At the DFT (PBEsol) level, TaNb2CN2 in P-6m2 shows a DOS near E_F (about ±0.2 eV) of 0.400 states/eV per atom, a G_H of 203.2 GPa, an E_Hill of 504.3 GPa, a single-crystal elastic constant C11 of 580.9 GPa, a single-crystal elastic constant C12 of 210.8 GPa and a single-crystal elastic constant C13 of 133.9 GPa.
According to DFT (PBEsol), ZrMoGe2 in R-3m has a DOS near E_F (about ±0.2 eV) of 0.665 states/eV per atom, a mean magnitude of the group velocity on the Fermi surface of 3.126 10⁵ m/s, a Drude plasma energy ħω_p averaged over directions of 3.478 eV, an in-plane Drude plasma frequency of 3.869 eV, a bare c-axis plasma frequency ω_p,c of 2.520 eV and a ρ × λ (directional average) of 16.09 10⁻¹⁶ Ω m².
At the DFT (PBEsol) level, cubic NaAg₂ in Fd3̄m (+1.5% (001) biaxial strain) shows a DOS near E_F (about ±0.2 eV) of 0.275 states/eV per atom, a Drude plasma energy ħω_p averaged over directions of 6.037 eV, an in-plane Drude plasma frequency of 6.044 eV, a bare c-axis plasma frequency ω_p,c of 6.021 eV, a ρ × λ (directional average) of 13.62 10⁻¹⁶ Ω m² and an in-plane ρλ product of 13.49 10⁻¹⁶ Ω m².
At the DFT (PBE) level, fluorite-type PtSn2 in Fm-3m (-1.5% uniaxial strain along [111]) shows a DOS near E_F (about ±0.2 eV) of 0.344 states/eV per atom and a mean magnitude of the group velocity on the Fermi surface of 8.773 10⁵ m/s.
According to DFT-LDA, Ti₂CSn MAX phase has a DOS near E_F (about ±0.2 eV) of 0.447 states/eV per atom.
At the WC level, tetragonal HfRhCoAl in P4mm (cell parameters taken from TiRhCoAl) shows a DOS near E_F (about ±0.2 eV) of 0.529 states/eV per atom and a mean magnitude of the group velocity on the Fermi surface of 3.503 10⁵ m/s.
At the DFT (PBEsol) level, Hf3VN4 in P4/mmm shows a DOS near E_F (about ±0.2 eV) of 0.486 states/eV per atom, a spin polarization around the Fermi energy of 25.42 %, a G_H of 160.4 GPa, an E_Hill of 407.1 GPa, a single-crystal elastic constant C11 of 527.6 GPa and a single-crystal elastic constant C12 of 260.1 GPa.
At the DFT (PBE) level, cubic YAl₂ in Fd3̄m shows a DOS near E_F (about ±0.2 eV) of 0.588 states/eV per atom.
At the DFT (PBEsol) level, rock-salt ScSb (external pressure of 4.5 GPa) shows a DOS near E_F (about ±0.2 eV) of 0.185 states/eV per atom, a mean magnitude of the group velocity on the Fermi surface of 7.247 10⁵ m/s, a G_H of 40.82 GPa, an E_Hill of 106.3 GPa, a single-crystal elastic constant C11 of 213.5 GPa and a single-crystal elastic constant C12 of 27.44 GPa.
According to DFT-LDA, trigonal TaVN in P3m1 (cell parameters taken from TaVC) has a DOS near E_F (about ±0.2 eV) of 0.477 states/eV per atom and a mean magnitude of the group velocity on the Fermi surface of 4.673 10⁵ m/s.
According to DFT (PBEsol), L12 ScAl₃ in Pm3̄m has a DOS near E_F (about ±0.2 eV) of 0.329 states/eV per atom, a mean magnitude of the group velocity on the Fermi surface of 7.151 10⁵ m/s, a Drude plasma energy ħω_p averaged over directions of 5.760 eV and a ρ × λ (directional average) of 13.11 10⁻¹⁶ Ω m².
At the DFT (PBE) level, B2 MgLa in Pm-3m (+2% uniaxial strain along [001]) shows a DOS near E_F (about ±0.2 eV) of 0.995 states/eV per atom, a mean magnitude of the group velocity on the Fermi surface of 3.640 10⁵ m/s, a strain-induced change in total energy of 1.238 meV per atom and a σ (uniaxial, tension positive) of 0.562 GPa.
According to r2SCAN meta-GGA, Mo has a DOS near E_F (about ±0.2 eV) of 0.562 states/eV per atom, a mean magnitude of the group velocity on the Fermi surface of 8.406 10⁵ m/s, a Drude plasma energy ħω_p averaged over directions of 8.678 eV and a ρ × λ (directional average) of 6.241 10⁻¹⁶ Ω m². As measured, it has a plasma energy of 7.5 eV. As measured, Mo (Im-3m) has a product of resistivity and mean free path of 7.7 10⁻¹⁶ Ω m² (film, 295 K, by Fuchs' model, Fuchs-Sondheimer fit of resistivity against thickness).
At the r²SCAN+SOC level, cubic PtCu₂Al in Fm3̄m shows a DOS near E_F (about ±0.2 eV) of 0.307 states/eV per atom and a mean magnitude of the group velocity on the Fermi surface of 10.33 10⁵ m/s.
According to rSCAN, SbAl2P2As in P3m1 has a DOS near E_F (about ±0.2 eV) of 0.235 states/eV per atom.
According to DFT (PBEsol), AlB2-type ScB₂ in P6/mmm has a DOS near E_F (about ±0.2 eV) of 0.307 states/eV per atom, a mean magnitude of the group velocity on the Fermi surface of 6.066 10⁵ m/s, a Drude plasma energy ħω_p averaged over directions of 5.681 eV, an in-plane Drude plasma frequency of 5.816 eV, a bare c-axis plasma frequency ω_p,c of 5.402 eV and a ρ × λ (directional average) of 9.595 10⁻¹⁶ Ω m².